r2SCAN gives RbZnCO<sub>3</sub>F (P-6m2, #187) a ΔH<sub>f</sub> of -1.80 eV/atom. HSE06 gives Sr<sub>3</sub>Sc<sub>4</sub>O<sub>9</sub> (R3, #146) (lattice parameters set to Sr<sub>3</sub>Lu<sub>4</sub>O<sub>9</sub> values) a calculated VBM–CBM gap of 5.01 eV. rVV10 gives fluorite-type MgF<sub>2</sub> a cell volume per atom of 10.2 Å³/atom. Experiment gives MgF2 (P42/mnm) a volume of 10.88 Å³/atom (diffraction). PET-OMat-S (machine-learned potential) predicts that MgIn<sub>2</sub>SiSn<sub>2</sub> (Ibam, #72) (remark: doubtful: it relaxed to a cell whose proportions differ from the given one's by over 8%; without LO-TO splitting) has a highest-frequency Γ mode without LO–TO splitting of 209 cm-1. PBEsol predicts that Bi<sub>2</sub>Ir<sub>2</sub>O<sub>7</sub> (Fd-3m, #227) ((111) biaxial strain, ε = +1.5%) has an optical reflectivity at a wavelength of 589 nm of 18.14 %, an optical constant n at 589 nm of 2.413, a k (589 nm) of 0.377, an optical constant n at 193 nm of 1.710 and a k (193 nm) of 1.628. vdW-DF2 predicts that La4PdAg3 (Pmm2) (+1.5% biaxial strain in the (001) plane, other dimensions held) has an electronic density of states near the Fermi level (within about 0.2 eV) of 1.076 states/eV per atom. TASK gives C<sub>6</sub>H<sub>18</sub>Cr<sub>2</sub>N<sub>12</sub> (R-3, #148) (external pressure of 4 GPa) a total magnetic moment per atom of 0.16 μB/atom. MACE-MPA-0 (machine-learned potential) gives Ba<sub>2</sub>TlNbO<sub>6</sub> (R-3, #148) (+1.6% strain applied along the [0001] axis) a cell volume per atom of 15.8 Å³/atom. r2SCAN predicts that CsMg<sub>3</sub>ZnBiAs<sub>2</sub> (Pmm2, #25) has a ΔH<sub>f</sub> of -0.58 eV/atom. PBEsol+DMFT predicts that H-phase Ti<sub>2</sub>AlC ((10-10) biaxial strain, ε = +4.5%) has a largest screened d-shell local moment in the paramagnetic phase of 0.070 μ_B, an instantaneous d-shell moment (maximum over sites) of 1.553 μ_B and a quasiparticle mass enhancement factor m*/m<sub>b</sub> of 1.115. PBEsol predicts that Co<sub>3</sub>Sn<sub>2</sub>Sb (P4/mmm, #123) has an optical reflectivity at a wavelength of 589 nm of 46.88 %, a k (589 nm) of 2.578, an optical constant n at 193 nm of 1.376 and a k (193 nm) of 3.005. LDA predicts that YSn<sub>2</sub> (I4<sub>1</sub>/amd, #141) has a cell volume per atom of 26.6 Å³/atom. WC predicts that Mg<sub>3</sub>Y<sub>3</sub>PtCu<sub>2</sub> (P-62m, #189) has an electronic density of states near the Fermi level (within about 0.2 eV) of 1.013 states/eV per atom. PBEsol predicts that LiTiRhGe (F-43m, #216) (lattice parameters set to LiHfRhGe values) has an average nearest-neighbor distance of 2.670 Å and a ⟨d<sub>NN</sub>⟩ (Ti site, 8-fold coordination) of 2.670 Å. MACE-MPA-0 (machine-learned potential) predicts that Mo<sub>6</sub>RhPd (Pm-3, #200) (remark: without LO-TO splitting) has a highest-frequency Γ mode without LO–TO splitting of 173 cm-1. PBEsol predicts that CoPS (P21/c) has a ΔH<sub>f</sub> of -0.71 eV/atom.